Computed values

crystal	space group	case	method	cell volume per atom [A^3/atom]	measured
Zr2CN	Pmmn, orthorhombic	-	LDA	12.0	-
AuCu3-type LuGa3	-	[111] axis strained uniaxially by +4.5%	optB88-vdW	19.1	unstrained LuGa3 (Pm-3m): volume 18.11 Å³/atom (diffraction)
cesium hexabromoselenate(IV)	Fm-3m, cubic	-	PBE+D3	36.8	-
SnTeO5	Amm2	-	SevenNet-l3i5 (machine-learned potential)	14.6	-
Ta7Mn6Si8	P2/m, monoclinic	-	PBE	14.2	-
Y3Pt2Ga9	Immm	+0.5% biaxial strain in the (100) plane	PBE	18.9	-
CdCuGeSiO6	R3, rhombohedral	-	r²SCAN	10.1	-
ordered In0.5Al0.5YN2	P3m1, trigonal	-	PBEsol	15.4	-
Ga5AlN6	P31m, trigonal	-	GFN1-xTB (tight binding)	12.8	-
LiZrNbAg	Pmm2	+2% biaxial strain in the (100) plane	r²SCAN	18.6	-
K2CaH2Cl2	P4/mmm	-	SevenNet-l3i5+D3(BJ) (machine-learned potential)	26.5	-
tantalum(IV) selenide	P6_3/mmc, hexagonal	-	LDA	20.8	volume 21.58 Å³/atom (diffraction)
Nb4O5S5	P-1, triclinic	-	PBEsol	22.6	-
TiAl3C3	P63/mmc	-1% biaxial strain in the (0001) plane	PBE	10.9	-
BaYCr2O6	P-1, triclinic	-	PBE+U	12.0	-
thallium gallium ditelluride	P4/mmm, tetragonal	-	PBEsol	28.1	TlGaTe2 (I4/mcm): volume 30.48 Å³/atom (diffraction)
rock-salt titanium(III) nitride	-	-	r2SCAN+rVV10	9.5	volume 9.51 Å³/atom (diffraction)
rock-salt titanium(IV) carbide	Fm-3m, cubic	-	PBE	10.2	volume 10.13 Å³/atom (diffraction)
MnFe2Pt4Ni5	Pmm2, orthorhombic	[100] axis strained uniaxially by +1.5%	PBEsol	12.5	-
rhombohedral elemental bismuth	-	-	r²SCAN	36.7	volume 35.38 Å³/atom (diffraction)
half-Heusler ScNiSb	-	-	r²SCAN	18.7	-
YPdCd	F-43m, cubic	-	r²SCAN	24.3	-
ordered SnS1.25Se0.5Te0.25	Cm, monoclinic	-	PBEsol	25.2	-
ordered Sr0.5Ca0.5Cd2P2	C2/m, monoclinic	-	PET-OMAD-S (machine-learned potential)	22.4	-